Computed values

formula, space group, case, functional, remark, result, lab value
orthorhombic ordered Mg0.25Zn0.75S, Pmm2, -, PBE, -, harmonic mean of the directional hole effective masses 0.436 m₀, -
trigonal Al4Te2SeS, P3m1, "+1.6% biaxial strain in the (0001) plane, other dimensions held", PBE+D3(BJ), -, "elastic strain energy 4.225 meV/atom; average in-plane normal stress (+ tensile, − compressive) 1.592 GPa", -
monoclinic Mg6CdZnO8, C2/m, +0.75% uniaxial strain along [100], PBE, -, a-axis length 20.35 angstrom; b-axis lattice constant 3.051 angstrom; lattice constant c 5.301 angstrom; ρ 4.577 g/cm³; average nearest-neighbor distance ⟨dNN⟩ 2.135 angstrom; d_min(Zn–first shell) 2.200 angstrom, -
BaCu2As2, I4/mmm, -, PBEsol, -, "near-Fermi-level density of states (DOS, window half-width ≈ 0.2 eV) 0.470 states/eV per atom", -
Mg2ZrSiO6, Pmm2, -, MACE-MPA-0+D3(BJ) (machine-learned potential), -, V/N 12.1 Å^3/atom, -
cubic K2NiF6, Fm-3m, -, MACE-MPA-0 (machine-learned potential), -, V/N 16.4 Å^3/atom, -
orthorhombic AuAlTeSe, Pmm2, at 4 GPa, PBEsol+D3(BJ), -, V/N 20.8 Å^3/atom, -
chalcopyrite NaPN2, -, "-2.4% biaxial strain in the (001) plane, other dimensions held", GLLB-SC, -, calculated direct band gap 8.036 eV, -
orthorhombic YFeCu, Imma, -, PBEsol, -, net magnetic moment μ 0.44 μ_B/atom, -
tetragonal Hg3SnS2Te2, P4/mmm, -, PET-OMat-S (machine-learned potential), -, V/N 26.6 Å^3/atom, -
C40 TaSi2, P6222, -, PBEsol, -, V/N 14.3 Å^3/atom, volume = 14.47 Å³/atom (diffraction)
orthorhombic In2AlGaN3As, Amm2, -, r2SCAN, -, V/N 15.9 Å^3/atom, -
monoclinic Nb3Cr2N5, C2/m, -, r2SCAN, -, "near-Fermi-level density of states (DOS, window half-width ≈ 0.2 eV) 0.382 states/eV per atom; spin polarization around the Fermi energy 15.54 %; maximum local spin moment 2.824 μB", -
BiSb3Se3Te3, R3m, -, rev-vdW-DF2, doubtful: the gap is so narrow that the bands may be inverted, electron band mass 0.16 m₀, -
tetragonal Na2ScBiSb, P4/nmm, at 2 GPa, PBEsol, -, a-axis length 4.170 angstrom; lattice constant c 16.14 angstrom; ρ 4.990 g/cm³; average nearest-neighbor distance ⟨dNN⟩ 2.983 angstrom; d_min(Bi–first shell) 2.974 angstrom; longest center-to-vertex distance in the Bi coordination polyhedron 3.338 angstrom, -
orthorhombic ordered Hf0.75Zr0.25C, Cmmm, -1.5% uniaxial strain along [100], PET-MAD-S 1.6 (machine-learned potential), -, elastic strain energy 3.560 meV/atom; longitudinal stress in uniaxial tension (+) or compression (−) -6.029 GPa, -
cubic Li2MgPb, Fm-3m, -, PBEsol, -, V/N 19.1 Å^3/atom, volume = 19.49 Å³/atom (diffraction)
tetragonal BaCo2As2, I4/mmm, "+4.5% biaxial strain in the (001) plane, other dimensions held", PBEsol, -, "near-Fermi-level density of states (DOS, window half-width ≈ 0.2 eV) 0.729 states/eV per atom; spin polarization around the Fermi energy 28.37 %; maximum local spin moment 0.498 μB; average in-plane normal stress (+ tensile, − compressive) 5.449 GPa", -
monoclinic ordered In0.25Ga0.75Se, Cm, +0.75% uniaxial strain along [100], PBE+D3(BJ), -, harmonic mean of the directional hole effective masses 0.188 m₀; elastic strain energy 0.090 meV/atom; longitudinal stress in uniaxial tension (+) or compression (−) 0.222 GPa, -
TiNiSi, F-43m, -, PBE+SOC, -, calculated direct band gap 1.312 eV, -
wurtzite SnC, -, -, PBEsol, -, V/N 16.0 Å^3/atom, -
tetragonal CuFe7C2, P4/mmm, -1% biaxial strain in the (001) plane, LDA, -, a-axis length 5.141 angstrom; lattice constant c 3.710 angstrom; ρ 8.105 g/cm³; average nearest-neighbor distance ⟨dNN⟩ 1.972 angstrom; d_min(Fe–first shell) 1.808 angstrom; longest center-to-vertex distance in the Fe coordination polyhedron 2.597 angstrom, -
orthorhombic HfCO4, Pmmm, at 5 GPa, MACE-MPA-0 (machine-learned potential), -, V/N 10.1 Å^3/atom, -
PbO, -, nanosheet, r2SCAN, -, electron affinity (EA) 1.83 eV, -
CrCuO2, R-3m, at 10 GPa, vdW-DF-cx, -, net magnetic moment μ 0.75 μ_B/atom, -
trigonal Y2InN3, P-3m1, -, PBEsol, -, ρ 6.769 g/cm³; average nearest-neighbor distance ⟨dNN⟩ 2.384 angstrom; a-axis length 3.417 angstrom; lattice constant c 8.117 angstrom; ⟨d⟩ from the Y site to its 6 NNs 2.401 angstrom, -
rhombohedral CdZnSn2O6, R3, on the lattice of CdZnGe2O6, r2SCAN, -, electron band mass 0.26 m₀, -
tetragonal Ga2AlP3, I-4m2, -, GFN1-xTB (tight binding), -, C44 49.60 GPa, -
orthorhombic AlB3N4, Pmm2, at 4.5 GPa, vdW-DF-C09, doubtful, harmonic mean of the directional hole effective masses 1.182 m₀, -
rhombohedral SnGeBi2Te5, R3m, -, rev-vdW-DF2, -, V/N 33.1 Å^3/atom, -
Hf6C5, C2/m, +0.8% biaxial strain in the (001) plane, AM05, -, "near-Fermi-level density of states (DOS, window half-width ≈ 0.4 eV) 0.232 states/eV per atom", -
In7Te10, R32, "+2.4% biaxial strain in the (11-20) plane, other dimensions held", HSE06@PBE, -, calculated band gap Eg 1.68 eV, -